Calculated properties

r²SCAN run on wurtzite BeTe finished: lattice constant a = 3.989 Å, lattice constant c = 6.590 Å, density = 4.996 g/cm³, mean distance to the nearest neighbour = 2.449 Å, shortest distance from Te to its first shell of neighbours = 2.449 Å, longest distance from Te to its first shell of neighbours = 2.461 Å; vs experiment: BeTe (F-43m): density 5.09 g/cm³
CAM-B3LYP run on Ca2ScAgO4 in P4/mmm, No. 123 finished: theoretical band gap = 6.50 eV
r²SCAN run on stannite Cu2CdSiTe4 finished: volume = 28.0 Å³ per atom
HISS run on Pb3Ge2Sn in Imm2 finished: density of states within about 0.2 eV of the Fermi level = 0.159 states/eV per atom
r²SCAN run on In2AlBSb4 in Amm2, No. 38 finished: formation energy = 0.06 eV per atom
r2SCAN-L run on MgCdHgZnTe4 in Pm, No. 6 finished: electron effective mass = 0.10 electron masses
PBEsol+U run on cuprite (Cu2O), biaxially strained by +3% in the (110) plane finished: volume = 12.4 Å³ per atom; vs experiment: unstrained Cu2O (Pn-3m): volume 12.97 Å³/atom (diffraction)
r2SCAN+rVV10 run on TeAsI in P3m1, No. 156 finished: theoretical band gap = 1.16 eV
rVV10 run on Ta2W2O11 in R-3m finished: electron effective mass = 0.71 electron masses
r²SCAN run on HfMoSi2C4 in P3m1, No. 156, biaxially strained by +2% in the (0001) plane (remark: doubtful: the average over energy may be far from the value at the Fermi level itself, and can even change the other way) finished: density of states within about 0.2 eV of the Fermi level = 0.318 states/eV per atom
LDA+U run on AlVO4 in F-43m finished: bulk modulus = 99 GPa
GGA-PBEsol run on Sn4GePb3 in Pmm2, No. 25 finished: bulk modulus = 38 GPa
GGA-PBEsol run on CsScBiH in P3m1, No. 156 finished: lowest optical phonon at the zone centre (negative if imaginary) = 47.42 cm⁻¹, mean electronic relative permittivity = 6.729, long-wavelength refractive index (mean over directions) = 2.594
HSE06+D3(BJ) run on TiZr2S3Se3 in P3m1, No. 156, at the lattice parameters of HfZr2S3Se3 finished: lowest optical phonon at the zone centre (negative if imaginary) = 27.13 cm⁻¹
AM05 run on Fe2Cu3 in I4/mmm, No. 139 finished: density of states within about 0.2 eV of the Fermi level = 0.787 states/eV per atom, spin polarisation near the Fermi level = -57.81 %, largest spin moment on one atom = 2.589 μB
r²SCAN run on CrB-type TaB, biaxially strained by +1.6% in the (001) plane finished: volume = 11.5 Å³ per atom; vs experiment: unstrained TaB (Cmcm): volume 11.21 Å³/atom (diffraction)
optB88-vdW run on ZnTiO3 in P-1, No. 2 finished: formation energy = -2.53 eV per atom; vs experiment: ZnTiO3 (R-3): formation enthalpy -309.1 kcal/mol (298 K)
PET-OMat-S (machine-learned potential) run on Ta2Ga in P6_3/mmc, No. 194 finished: bulk modulus = 169 GPa
HSE06 run on Hg3S2Se in Immm, on the lattice of Cd3S2Se (remark: without LO-TO splitting) finished: highest zone-center phonon = 214 cm⁻¹
GGA-PBEsol run on ScGa2Al2N5 in R3m, -0.5% biaxial strain in the (0001) plane (remark: without LO-TO splitting) finished: highest zone-center phonon = 786 cm⁻¹
LDA+U run on BaSrW2O8 in I-4m2, No. 119 finished: volume = 17.2 Å³ per atom
r²SCAN run on In4N3P in Cm, No. 8 finished: bulk modulus = 109 GPa
SevenNet-l3i5 (machine-learned potential) run on Ca2SiSe5 in Cm, No. 8 finished: volume = 26.9 Å³ per atom
optB88-vdW run on InAl2BN4 in P-42m, +3% biaxial strain in the (001) plane finished: volume = 10.7 Å³ per atom